Calculated properties

Within r²SCAN+rVV10, FeNbTe4 in Pmn21 is found to have a net moment of 0.18 μB/atom.

Within r²SCAN+U, CaPu2B10O19 in C2 is found to have a net moment of 0.31 μB/atom.

La<sub>4</sub>CoZn<sub>3</sub> in P4/mmm was studied in DFT-r2SCAN, where its net moment equals 0.14 μB/atom.

Experimentally, Mn2Ga5 (P4/mbm) has a saturation moment per atom of 0.3871 μB (magnetisation measurement). Mn<sub>2</sub>Ga<sub>5</sub> in P4/mbm was studied in DFT-r2SCAN, where its net moment equals 0.73 μB/atom.

Within DFT-r2SCAN, GdYbV<sub>2</sub>O<sub>8</sub> in I-4m2 is found to have a net moment of 0.00 μB/atom.

Within DFT-r2SCAN, CaLa4Zn5 in P4/mmm is found to have a net moment of 0.00 μB/atom.

Co<sub>2</sub>Fe<sub>3</sub>Sn(PO<sub>4</sub>)<sub>6</sub> in P1 was studied in r²SCAN+U, where its net moment equals 0.06 μB/atom.

Rb4GeTcS6 in P1 was studied in r²SCAN+rVV10, where its net moment equals 0.00 μB/atom.

Within r²SCAN+rVV10, Rb<sub>3</sub>LaCe<sub>2</sub>Se<sub>6</sub> in C2/m is found to have a net moment of 0.00 μB/atom.

Within DFT-r2SCAN, Hf<sub>6</sub>MnIr<sub>5</sub> in Immm is found to have a net moment of 0.00 μB/atom.

CsK<sub>2</sub>CuF<sub>6</sub> in P2<sub>1</sub>/c was studied in DFT-r2SCAN, where its net moment equals 0.00 μB/atom.

Cu<sub>2</sub>CoCrO<sub>4</sub> in P-3m1 was studied in r²SCAN+U, where its net moment equals 0.00 μB/atom.